r2SCAN meta-GGA predicts that Ti2Fe4Al3 [R-3m] (no spin) has a volume of 13.2 Å³/atom.
r2SCAN meta-GGA gives CrOs3 intermetallic [P6_3/mmc] a volume of 13.5 Å³/atom.
r2SCAN+rVV10 predicts that NaC3H10P2O7N·H2O [P-1] has a volume of 8.8 Å³/atom. In the lab, NaC3H10P2O7N·H2O (P-1) shows a volume of 8.98 Å³/atom (120 K, diffraction).
r2SCAN+rVV10 gives AgInTeSe [I2_12_12_1] a volume of 30.5 Å³/atom.
r2SCAN+rVV10 predicts that the rubidium samarium silver selenide RbSm2Ag3Se5 [Cmcm] has a volume of 26.0 Å³/atom. In experiments on RbSm2Ag3Se5 (Cmcm), the volume is 26.06 Å³/atom (diffraction).
r2SCAN meta-GGA predicts that HfZr3O8 [I-42m] has a volume of 11.2 Å³/atom.
r2SCAN+U predicts that the cesium nickel fluoride CsNi2F6 [Fd-3m] has a volume of 14.6 Å³/atom.
r2SCAN meta-GGA gives L21 Ni2ZrIn a volume of 15.4 Å³/atom.
r2SCAN meta-GGA gives CaNiIn2 [Cmcm] a volume of 21.3 Å³/atom.
r2SCAN meta-GGA gives TaWO5 [C2/c] a volume of 12.1 Å³/atom.
r2SCAN meta-GGA predicts that CaHg8 [I4/mmm] has a volume of 25.2 Å³/atom.
r2SCAN+rVV10 gives orthorhombic GeS [Pnma] a volume of 21.1 Å³/atom. Experiment gives it a volume of 20.54 Å³/atom (diffraction).